DFT results

DFT (PBEsol) gives Co3NiCu4 (C2, No. 5) (biaxial ε∥ = -1%, (100) plane) a volume of 10.7 Å³/atom.
AM05 predicts that lithium scandium tetrafluoride (R-3m, No. 166) (pressure: 2.5 GPa) has a volume of 10.8 Å³/atom.
CHGNet 0.3.0 (machine-learned potential) predicts that MgCdGa2Al2O8 (Imm2, No. 44) (ε_[100] = +1%, uniaxial) has a volume of 10.9 Å³/atom.
GFN1-xTB (tight binding) gives NbMoS2Se2 (P-6m2, No. 187) a volume of 17.6 Å³/atom.
optB86b-vdW gives Ga2AsBi (P-4m2, No. 115) (pressure: 2 GPa) a volume of 22.0 Å³/atom.
DFT-LDA gives SiGe (Pmma) (+2.4% biaxial strain in the (100) plane) a volume of 21.9 Å³/atom.
DFT (PBE) gives silver indium oxide (R-3m, No. 166) a volume of 13.8 Å³/atom. Experimentally, it has a volume of 14.63 Å³/atom (diffraction).
DFT (PBEsol) gives L10 NiFe (P4/mmm, No. 123) (biaxial ε∥ = +1.5%, (100) plane) a volume of 11.0 Å³/atom. As measured, unstrained NiFe (P4/mmm) has a volume of 11.49 Å³/atom (diffraction).
PBE+D3(BJ) predicts that 2H-tungsten diselenide (P63/mmc, No. 194) (biaxial ε∥ = -0.5%, (0001) plane) has a volume of 19.7 Å³/atom. When unstrained WSe2 (P63/mmc) is measured, the volume is 20.26 Å³/atom (diffraction).
DFT (r2SCAN) predicts that B2 TiRh has a volume of 14.8 Å³/atom. When TiRh (P4/mmm) is measured, the volume is 14.95 Å³/atom (diffraction).
MEAM (force field) gives Mn2FeCo3Ni6 (Pmm2, No. 25) (biaxial ε∥ = +0.8%, (001) plane) a volume of 11.3 Å³/atom.
DFT (PBE) predicts that TiO2-II (Pbcn) (+0.75% biaxial strain in the (100) plane) has a volume of 10.6 Å³/atom. Experiment gives unstrained TiO2 (P42/mnm) a volume of 10.39 Å³/atom (diffraction).
DFT-LDA predicts that NbMoReWS8 (Pmm2, No. 25) (biaxial ε∥ = +2%, (010) plane) has a volume of 17.4 Å³/atom.
DFT (PBEsol) predicts that Co4HfTaGe4 (Cmmm, No. 65) has a volume of 13.7 Å³/atom.
PBE+D3(BJ) gives KNaO (F-43m, No. 216) a volume of 18.1 Å³/atom.
MACE-MPA-0 (machine-learned potential) predicts that Mg2SnSiAs4 (C2, No. 5) has a volume of 26.1 Å³/atom.
GFN1-xTB (tight binding) predicts that NbMo3S7Se (P3m1, No. 156) (remark: doubtful: it relaxed to a cell whose proportions differ from the given one's by over 8%) has a volume of 17.6 Å³/atom.
PET-OMAD-S+D3(BJ) (machine-learned potential) predicts that strontium titanate (P4/mbm, No. 127) has a volume of 11.5 Å³/atom. Experimentally, SrTiO3 (Pm-3m) has a volume of 11.91 Å³/atom (diffraction).
DFT (r2SCAN) predicts that YIn4N5 (I4/mmm, No. 139) has a volume of 13.1 Å³/atom.
DFT (PBE) gives PbMg3S4 (R3m) (at 1 GPa) a volume of 25.3 Å³/atom.
DFT (r2SCAN) predicts that NiPt2 (Fm-3m) has a volume of 15.7 Å³/atom.
MACE-MPA-0 (machine-learned potential) gives MgLu4Pd2Zn (R-3m, No. 166) (biaxial ε∥ = -1.2%, (0001) plane) a volume of 21.5 Å³/atom.
MACE-MPA-0 (machine-learned potential) predicts that Ta3Ti2C5 (C2/m, No. 12) (ε_[010] = -1.5%, uniaxial) has a volume of 10.7 Å³/atom.
DFT (PBEsol) gives Zn2GeSiN4 (Pc, No. 7) (ε_[001] = +2.4%, uniaxial) a volume of 10.9 Å³/atom.